First-principles data

We ran HSE on BaPtSn3 (I4mm) and found that its calculated energy gap is 0.00 eV.
When layered perovskite Rb$_{2}$MgF$_{4}$ ([100] axis strained uniaxially by +3%) is calculated with DD-PBE0 (remark: doubtful: the differences between the cells may be largely numerical noise or rounding), the calculated minimum direct band gap is 12.04 eV.
When antiperovskite Sr3SnO (Pm-3m) (-2.4% biaxial strain in the (001) plane) is calculated with MACE-MPA-0 (machine-learned potential) (remark: without LO-TO splitting), the ω$_{max}$(Γ) is 255 1/cm.
We ran HSE on HfTaCoNi (Amm2) and found that its formation energy is -0.20 eV/atom.
When orthorhombic Au1 Sb2 Sn1 (Cmmm) (at 2 GPa) is calculated with GGA-PBEsol, the frequency of the lowest Γ-point optical mode (negative values denote imaginary frequencies) is 61.18 1/cm.
When tetragonal Ag1 Al2 Ti1 (P4mm) is calculated with r²SCAN, the formation energy is -0.11 eV/atom.
When cubic S1 Sc3 Zn1 (Pm$\bar{3}$m) is calculated with PET-OMAD-S (machine-learned potential), the longitudinal wave velocity of the polycrystalline aggregate is 5.997 km/s, the shear sound speed (polycrystalline) is 3.364 km/s and the elastic Debye temperature θ$_{D}$ is 402.4 K.
When monoclinic B1 Ga1 Nb2 (Cm) is calculated with r²SCAN, the atomic volume is 15.1 Å³ per atom.
We ran MS-B86bl on orthorhombic Ag4 Ca1 P2 (Cmmm) ((001) plane strained biaxially by +1.6%, remaining dimensions unchanged) and found that its DOS within ~0.2 eV of E$_{F}$ is 0.261 states/eV per atom.
We ran r²SCAN-L on hexagonal zirconium mononitride (ZrN) (P$\bar{6}$2m) and found that its DOS within ~0.2 eV of E$_{F}$ is 0.706 states/eV per atom.
When trigonal B3 N1 P2 (P3m1) is calculated with GGA-PBEsol, the frequency of the lowest Γ-point optical mode (negative values denote imaginary frequencies) is 136.6 1/cm.
We ran GGA-PBEsol on trigonal ordered Mg$_{0.125}$Zn$_{0.875}$S$_{0.75}$Se$_{0.25}$ (P3m1) (remark: without LO-TO splitting) and found that its ω$_{max}$(Γ) is 395 1/cm.
When trigonal ordered Sn$_{0.5}$Ge$_{0.5}$ (P3m1) (at 4.5 GPa) is calculated with HSE, the DOS within ~0.2 eV of E$_{F}$ is 0.068 states/eV per atom.
We ran AM05 on NiPt (P4/mmm) (on the lattice of RuPt) (remark: without LO-TO splitting) and found that its ω$_{max}$(Γ) is 161 1/cm.
When rhombohedral C1 Si9 (R3m) is calculated with GGA-PBEsol, the DOS within ~0.2 eV of E$_{F}$ is 0.081 states/eV per atom, the G$_{Hill}$ is 58.19 GPa, the Young's modulus (Voigt–Reuss–Hill average) is 146.0 GPa, the elastic stiffness constant C$_{11}$ is 167.3 GPa, the elastic stiffness constant C$_{12}$ is 61.10 GPa and the elastic stiffness constant C$_{13}$ is 52.93 GPa.
When monoclinic ordered Cs$_{0.25}$Rb$_{1.75}$Te (Pm) is calculated with GGA-PBEsol, the CBM effective mass is 0.24 mₑ.
When tetragonal Ir1 Ta2 Ti1 (P4$_{2}$/mmc) is calculated with GGA-PBEsol, the atomic volume is 16.2 Å³ per atom.
We ran GGA-PBEsol on orthorhombic Sc2 Sn1 Te4 (Cmmm) and found that its frequency of the lowest Γ-point optical mode (negative values denote imaginary frequencies) is 49.37 1/cm.
When tetragonal Cu2 In1 Pd1 Sn8 (I4/mmm) is calculated with r²SCAN+rVV10, the atomic volume is 23.9 Å³ per atom.
When tetragonal zinc tin antimonide (ZnSnSb$_{2}$) (I$\bar{4}$2d) ((110)-plane biaxial strain: +1.5%) is calculated with HISS, the calculated energy gap is 0.65 eV. When unstrained ZnSnSb2 (I-42d) is measured, the band gap is 0.4 eV.
We ran r²SCAN on niobium germanium carbide MAX phase (P6$_{3}$/mmc) and found that its formation energy is -0.63 eV/atom.
We ran HSE on tetragonal Al3 Ru2 (I4/mmm) (uniaxial ε_[100] = +2%, ε$_{⊥}$ = 0) and found that its calculated energy gap is 0.00 eV.
When cubic caesium cadmium chloride (Pm$\bar{3}$m) is calculated with GW (G₀W₀@PBE), the calculated minimum direct band gap is 4.389 eV. In experiments on CsCdCl3 (P63/mmc), the optical gap is 4.75 eV (optical absorption).
We ran GGA-PBEsol on cubic Ag1 Cu1 La1 Sc1 (F$\bar{4}$3m) and found that its atomic volume is 21.8 Å³ per atom.
When hexagonal Al2 Ga1 N3 (P6$_{3}$mc) ((0001)-plane biaxial strain: +0.5%) is calculated with r²SCAN (remark: without LO-TO splitting), the ω$_{max}$(Γ) is 863 1/cm.
We ran rSCAN on HfAuIn (F-43m) and found that its CBM effective mass is 0.35 mₑ.
We ran r²SCAN on tetragonal Ag4 La1 Lu3 O4 (I4mm) (remark: doubtful: the cell and its end members may not have kept one structure) and found that its formation energy referenced to the P4/nmm phases of LaAgO and LuAgO is 11.58 meV per atom.
When orthorhombic Cu1 O4 V1 Zn1 (Cmcm) is calculated with r²SCAN (remark: doubtful), the CBM effective mass is 4.72 mₑ.
When CdSiP2 (I-42d) is calculated with GGA-PBEsol, the formation energy is -0.21 eV/atom. In experiments on it, the formation enthalpy is -108.8 kJ/mol.
When orthorhombic Hf1 Ni1 Si3 Ta1 (Amm2) is calculated with r²SCAN, the frequency of the lowest Γ-point optical mode (negative values denote imaginary frequencies) is 122.6 1/cm.
When InGa2AsSb2 (P3m1) (-3.6% biaxial strain in the (0001) plane) is calculated with DFT-LDA, the DOS within ~0.2 eV of E$_{F}$ is 0.120 states/eV per atom, the strain energy is 26.92 meV per atom and the average in-plane stress (tensile positive) is -4.336 GPa.
We ran r²SCAN+SOC on rhombohedral B2 Ba1 O6 Sn1 (R$\bar{3}$) ((0001)-plane biaxial strain: -1.5%) and found that its strain energy is 3.472 meV per atom and its average in-plane stress (tensile positive) is -2.838 GPa.